crystal; symmetry; theory; remark; cell volume per atom [Å³ per atom]; expt.
K2TaNbO6; Fm-3m; SCAN+rVV10; -; 13; -
hexagonal LaHfGe3; P63/mmc, hexagonal; PET-MAD-S 1.6 (machine-learned potential); -; 22; -
tetragonal CaZrV2O8; I-4m2, tetragonal; DFT (PBEsol); -; 12; -
tetragonal KBH4; P42/nmc, tetragonal; MACE-MPA-0 (machine-learned potential); -; 12; volume = 12.01 Å³/atom (diffraction)
tetragonal BiSbV2O8; I-4, tetragonal; HSE06 hybrid DFT; -; 12; -
tetragonal MnFeCoNi; I-4m2, tetragonal; MEAM (force field); -; 12; -
triclinic Cu4MoW3O14; P1, triclinic; PET-MAD-S 1.6 (machine-learned potential); -; 12; -
monoclinic ScTi3Co4Ni4; Cm, monoclinic; r2SCAN meta-GGA; doubtful; 13; -
Pt3Ag2; C2/m; PET-OMAD-S (machine-learned potential); -; 15; -
chalcopyrite MgSiP2; -; r2SCAN meta-GGA; -; 21; volume = 20.65 Å³/atom (diffraction)
trigonal MgCd2HgTe4; P3m1, trigonal; HSE06 hybrid DFT; -; 35; -
beta-Sn; I41/amd, tetragonal; PET-MAD-S 1.6 (machine-learned potential); -; 28; volume = 27.05 Å³/atom (diffraction)
brookite TiO2; Pbca, orthorhombic; r2SCAN meta-GGA; -; 11; volume = 10.72 Å³/atom (diffraction)
NaCd4P3; R-3m; PET-OMat-S (machine-learned potential); -; 24; -
Se; Cmcm; OFR2; -; 22; Se (P21/c): volume = 30.28 Å³/atom (diffraction)
tetragonal Ti8Fe6IrRh; I4/mmm, tetragonal; PET-OMat-S (machine-learned potential); -; 13; -
monoclinic BaCaAu2In2; C2/m, monoclinic; DFT (PBEsol); -; 26; -
β-quartz SiO2; -; HSE06 hybrid DFT; -; 14; volume = 13.23 Å³/atom (diffraction)
tetragonal V2MoO6; P42/mnm, tetragonal; DFT (PBEsol); -; 10; -
monoclinic ZnTa2O6; C2, monoclinic; PET-OMat-S (machine-learned potential); -; 13; ZnTa2O6 (Pbcn): volume = 11.32 Å³/atom (diffraction)
rhombohedral BaPt2In; R-3m, rhombohedral; DFT (PBEsol); -; 25; -
monoclinic Cu2ZnIn2Se5; Cm, monoclinic; DFT (PBEsol); -; 24; -
Ge2SbTeSe2; Pm; rVV10; -; 29; -
tetragonal CaIrAl3Ga3; P4mm, tetragonal; SevenNet-0 (machine-learned potential); -; 19; -